First-principles data

When a neutral Fe vacancy in Ba3MgFe2O9 (space group P-3m1) (30-atom cell) is calculated with GAM, the total magnetic moment per cell is 2.004 Bohr magnetons and the largest on-site spin moment is 2.546 Bohr magnetons. When the point defect v_H (q = 0) (site 3 of 4) in H₄MnPO₅F (space group P1̄) (24 atoms per supercell) is calculated with vdW-DF, the total magnetic moment per cell is 9 Bohr magnetons and the largest on-site spin moment is 4.544 Bohr magnetons. We ran HSE06 on a neutral Rh vacancy (site 1 of 4) in Rh9Co2Zn (space group P4/mmm) (48-atom cell) (remark: doubtful: the cells may be in different spin or electronic states, so their differences needn't come from the stated change) and found that its total magnetic moment per cell is 28.35 Bohr magnetons. When the point defect v_Cs (q = 0) in CsRbPtC₂ (space group P3m1) (30 atoms per supercell) is calculated with LDA, the total magnetic moment per cell is 0.994 Bohr magnetons and the largest on-site spin moment is 0.103 Bohr magnetons. When the point defect Ti_Ga in rhombohedral LaGaO₃ (x_Ti = 12.5%) is calculated with PBEsol, the total magnetic moment per cell is 1 Bohr magnetons and the largest on-site spin moment is 0.579 Bohr magnetons. We ran BLYP on the point defect Bi_Ge in wurtz-stannite Li₂CdGeO₄ (sublattice concentration 1/4) and found that its total magnetic moment per cell is 1 Bohr magnetons and its largest on-site spin moment is 0.193 Bohr magnetons. We ran r²SCAN on Gd substituting for Ag in AgAlTe2 (space group I-42d) (1 in 10) (remark: doubtful) and found that its total magnetic moment per cell is 8.75 Bohr magnetons and its largest on-site spin moment is 7.216 Bohr magnetons. We ran vdW-DF2 on the point defect Fe_Cd in stannite-type Cu₂CdSnTe₄ (sublattice concentration 1/4) (remark: doubtful: the moment doesn't fit the electron count, so bands are partly filled on this k-mesh) and found that its total magnetic moment per cell is 3.818 Bohr magnetons and its largest on-site spin moment is 2.961 Bohr magnetons. When the point defect Nᵢ (q = 0) in AlB₃N₄ (space group P4̄3m) (32 atoms per supercell) is calculated with rSCAN, the total magnetic moment per cell is 1 Bohr magnetons and the largest on-site spin moment is 0.360 Bohr magnetons. When the point defect Ga_Ta (q = 0) in GaTaO₄ (space group Pnc2) (24 atoms per supercell) is calculated with GAM, the total magnetic moment per cell is 2 Bohr magnetons and the largest on-site spin moment is 0.616 Bohr magnetons. We ran PBEsol on the point defect Co_Li in LiMgH₃ (space group R3̄) (sublattice concentration 1/8) and found that its total magnetic moment per cell is 2 Bohr magnetons and its largest on-site spin moment is 1.444 Bohr magnetons. We ran r²SCAN on the point defect Sb_Se (3-fold site) in Bi₂Se₃O₁₀ (space group C2/c) (sublattice concentration 1/6) and found that its total magnetic moment per cell is 1 Bohr magnetons and its largest on-site spin moment is 0.154 Bohr magnetons. We ran MS1 on a neutral F vacancy (next to 1 Li) in Li2CaHfF8 (space group I-4) (24-atom cell) and found that its total magnetic moment per cell is 1 Bohr magnetons. When the point defect Br_O in Ba₂SrSeO₆ (space group Fm3̄m) (sublattice concentration 1/24) is calculated with LDA, the total magnetic moment per cell is 0.998 Bohr magnetons and the largest on-site spin moment is 0.190 Bohr magnetons. When P substituting for Te (site 4 of 4) in HgZn7S4Te4 (space group P3m1) (1 in 12) is calculated with B3LYP (remark: doubtful), the total magnetic moment per cell is 0.000 Bohr magnetons and the largest on-site spin moment is 0.127 Bohr magnetons. When the point defect v_Pt (q = 0) in a sheet of Pt₃NiO₈ (36 atoms per supercell) is calculated with BEEF-vdW (remark: doubtful), the total magnetic moment per cell is 2 Bohr magnetons. When the point defect Cl_S in CuBSSe (space group Cc) (sublattice concentration 1/10) is calculated with PBEsol, the total magnetic moment per cell is 1 Bohr magnetons and the largest on-site spin moment is 0.181 Bohr magnetons. We ran r²SCAN on the point defect P_Ge (site 1 of 8) in SnGe₈Si₃ (space group P3m1) (sublattice concentration 1/32) (remark: doubtful: the moment doesn't fit the electron count, so bands are partly filled on this k-mesh) and found that its total magnetic moment per cell is 0.555 Bohr magnetons and its largest on-site spin moment is 0.045 Bohr magnetons. We ran LDA on the point defect Si_P (site 5 of 5) in In₄Al₂P₅Sb (space group P1) (sublattice concentration 1/10) (remark: doubtful) and found that its total magnetic moment per cell is 0.061 Bohr magnetons and its largest on-site spin moment is 0.008 Bohr magnetons. When the point defect v_Al (q = 0) (site 1 of 2) in Ga₂Al₄P₃Sb₃ (space group P4̄m2) (24 atoms per supercell) is calculated with r²SCAN (remark: doubtful: the moment doesn't fit the electron count, so bands are partly filled on this k-mesh), the total magnetic moment per cell is 0.704 Bohr magnetons and the largest on-site spin moment is 0.091 Bohr magnetons. We ran r2SCAN+D3(BJ) on the point defect Cd_Sn in 4H-SnS₂ (sublattice concentration 1/18) and found that its total magnetic moment per cell is 2 Bohr magnetons and its largest on-site spin moment is 0.236 Bohr magnetons. In the lab, MnCoGe (P63/mmc) shows an ordered moment of 2.4 μB (hexagonal Ni2In-type, for Mn, NMR). When MnCoGe (space group P6₃/mmc) is calculated with HISS, the total magnetic moment per cell is 55.02 Bohr magnetons and the largest on-site spin moment is 3.899 Bohr magnetons. When Te substituting for I in H6AlO4I (space group C2/c) (1 in 4) is calculated with r²SCAN, the total magnetic moment per cell is 1 Bohr magnetons and the largest on-site spin moment is 0.448 Bohr magnetons. When the point defect Co_Cu in stannite Cu₂ZnGeS₄ (sublattice concentration 1/10) is calculated with vdW-DF-cx, the total magnetic moment per cell is 2.074 Bohr magnetons and the largest on-site spin moment is 1.732 Bohr magnetons. When a neutral Y vacancy (11-fold site) in Y6NiSb2 (space group P-62m) (27-atom cell) is calculated with r²SCAN (remark: doubtful), the total magnetic moment per cell is 11.02 Bohr magnetons. When the point defect Sb_Pt in a sheet of HfSnPtS₆ (sublattice concentration 1/4) is calculated with HSE12 (remark: doubtful), the total magnetic moment per cell is 1 Bohr magnetons. We ran HISS on the point defect v_Ga (q = 0) (site 6 of 7) in Ga₇P₂As₂Sb₃ (space group Cm) (42 atoms per supercell) (remark: doubtful) and found that its total magnetic moment per cell is 0.500 Bohr magnetons and its largest on-site spin moment is 0.045 Bohr magnetons. When the point defect v_F (q = 0) in Na₂TiF₆ (space group P3̄1m) (27 atoms per supercell) is calculated with r2SCAN+D3(BJ)-ATM, the total magnetic moment per cell is 1 Bohr magnetons and the largest on-site spin moment is 0.559 Bohr magnetons. When the point defect Cs_Ba in BaCrS₂ (space group P4/nmm) (sublattice concentration 1/8) is calculated with mBEEF (remark: doubtful: the moment doesn't fit the electron count, so bands are partly filled on this k-mesh), the total magnetic moment per cell is 0.551 Bohr magnetons and the largest on-site spin moment is 3.578 Bohr magnetons. When the point defect Sb_Se in SeO₂ (space group P2₁2₁2₁) (sublattice concentration 1/8) is calculated with rVV10, the total magnetic moment per cell is 1 Bohr magnetons and the largest on-site spin moment is 0.138 Bohr magnetons. We ran r²SCAN on the point defect Pb_Ag (site 1 of 3) in Ag₆TaNbTe₈ (space group P4̄m2) (sublattice concentration 1/12) (remark: doubtful: two programs disagree under PBEsol) and found that its total magnetic moment per cell is 1 Bohr magnetons. When the point defect Rh_S (site 2 of 3) in TiS₃ (space group P2₁/m) (sublattice concentration 1/24) is calculated with r2SCAN+D3(BJ)-ATM, the total magnetic moment per cell is 1.044 Bohr magnetons and the largest on-site spin moment is 0.698 Bohr magnetons.